DFT results

With r2SCAN+rVV10, we obtain for TeOF₂ [P2₁] a V/N of 14.6 Å³ per atom. In experiments on it, the volume is 15.07 Å³/atom (diffraction).

With r2SCAN+rVV10, we obtain for tetragonal K₂SnCl₆ a mh (∥ ab) of 3.4 mₑ and a mh* along c of 1.8 mₑ.